r²SCAN run on Mo6WTa2, (100) surface slab, about 12 Å thick, orientation given in the ordered crystal's axes, with cobalt in place of the outermost molybdenum finished: density of electronic states g(E) within roughly 0.2 eV on either side of the Fermi level = 0.673 states/eV per atom
PBEsol run on monoclinic CuNi(001) slab (space group C2/m, monoclinic), d_slab = 7.7 Å finished: surface energy σ = 2.38 J/m2
PBEsol run on orthorhombic Zn2BeS3(010) slab (space group Imm2, orthorhombic), d_slab = 21.9 Å finished: electron affinity (EA) = 3.18 eV
r²SCAN run on Fr2MoOCl5 (space group I4mm), (100) surface, 3.6 Å film finished: magnetic moment = 0.11 μB per atom
PET-OMAD-S (machine-learned potential) run on Ti8AlC4 (space group C2/m), neutral C interstitial, 26-atom cell, from the pure elements finished: formation energy E_f = -0.64 eV
r²SCAN+D4 run on triclinic Al6Ga2B8CN15 (space group P1, triclinic) (remark: doubtful) finished: largest single-site spin moment (m_max) = 0.001 μB
BLYP run on Sr2Cu3O5 (space group Cmmm), Lu substituting for Sr, 1 in 8 finished: density of electronic states g(E) within roughly 0.4 eV on either side of the Fermi level = 0.257 states/eV per atom
r²SCAN+D3(BJ) run on tetragonal CuSrSeF (space group P4/nmm, tetragonal) finished: calculated largest Eg near the Fermi energy = 1.855 eV, calculated electronic gap between occupied and empty levels = 1.855 eV [expt.: CuSrSeF (P4/nmm): band gap 2.8 eV (film, UV-vis-NIR optical transmission)]
r²SCAN+D3(BJ) run on orthorhombic Y3O4Cl (space group Cmcm, orthorhombic), sulfur on the oxygen site (S_{O}) (site 1 of 3), 1 in every 16 substituted finished: energy of substitution = 2.84 eV
DD-r²SCANH run on monoclinic ordered Cd0.4Hg0.4Zn0.2S (space group Cm, monoclinic), neutral cadmium antisite on the mercury site (Cd_{Hg}) (site 1 of 2), simulation box of 50 atoms finished: calculated largest Eg near the Fermi energy = 1.803 eV, calculated electronic gap between occupied and empty levels = 1.803 eV
HSE06 run on rhombohedral Sc2S3 (space group R-3, rhombohedral), zirconium on the scandium site (Zr_{Sc}) (site 1 of 3), 1 in every 12 substituted finished: a-axis length = 6.427 Å, c lattice constant = 18.22 Å, mean dopant-site bond length (CN = 6) = 2.591 Å, volume change per atom = -0.169 %
BEEF-vdW run on tetragonal AlIr3V2 (space group P4/mmm, tetragonal), germanium on the aluminum site (Ge_{Al}), 1 in every 4 substituted finished: energy of substitution = 1.66 eV
LDA run on Ga5AlSb6 (space group Pm), neutral Ga-on-Sb antisite (site 2 of 6), 24-atom cell, from the pure elements (remark: doubtful: it includes the strain energy of another functional's geometry) finished: formation energy E_f = 1.30 eV
rVV10 run on monoclinic PdTa2S6 (space group C2/m, monoclinic), silicon on the sulfur site (Si_{S}) (site 3 of 3), 1 in every 18 substituted finished: density of electronic states g(E) within roughly 0.4 eV on either side of the Fermi level = 0.234 states/eV per atom
r²SCAN+rVV10 run on rhombohedral MnS2 (space group R-3m, rhombohedral), freestanding sheet, 2L finished: electron affinity (EA) = 5.46 eV
PBEsol run on tetragonal NiIr4(100) slab (space group I4/m, tetragonal), d_slab = 6.0 Å finished: vacuum work function = 5.01 eV
PBEsol run on monoclinic MnMg13(100) slab (space group C2/m, monoclinic), d_slab = 12.3 Å (remark: not the ground state) finished: density of electronic states g(E) within roughly 0.2 eV on either side of the Fermi level = 0.571 states/eV per atom, largest single-site spin moment (m_max) = 3.396 μB
PBEsol run on monoclinic SrGeBr4 (space group C2, monoclinic), lithium on the germanium site (Li_{Ge}), 1 in every 6 substituted finished: total magnetization of the cell = 1 μB, largest single-site spin moment (m_max) = 0.215 μB
HSE03 run on GdCuCd (space group P-62m), (10-10) surface, 12.8 Å film finished: vacuum work function = 3.17 eV
PBEsol run on beta-MoB2 (space group R-3m, rhombohedral), aluminum on the molybdenum site (Al_{Mo}), 1 in every 8 substituted finished: density of electronic states g(E) within roughly 0.4 eV on either side of the Fermi level = 0.231 states/eV per atom
TASK run on fluorite CaF2, ruthenium on the calcium site (Ru_{Ca}), 1 in every 8 substituted finished: total magnetization of the cell = 4 μB, largest single-site spin moment (m_max) = 3.574 μB
r²SCAN run on PbSnTeS (space group Pmmm) finished: density = 6.746 g/cc, average distance from each atom to its closest neighbor = 3.101 Å, a-axis length = 6.202 Å, unit-cell edge length b = 6.202 Å, c lattice constant = 6.215 Å, mean nearest-neighbour (NN) distance of sulfur for a coordination number of 6 = 3.103 Å
PBEsol run on orthorhombic Co5Mn6Ge(010) slab (space group Cmmm, orthorhombic), d_slab = 6.0 Å finished: average distance from each atom to its closest neighbor = 2.396 Å, slab thickness between the outermost nuclei = 4.165 Å, shortest interatomic contact = 2.324 Å
optB88-vdW run on trigonal BiRh2Ba3O9 (space group P-3m1, trigonal), neutral rhodium vacancy (V_{Rh}), simulation box of 30 atoms (remark: doubtful: the moment doesn't fit the electron count, so bands are partly filled on this k-mesh) finished: total magnetization of the cell = 6.566 μB, largest single-site spin moment (m_max) = 1.296 μB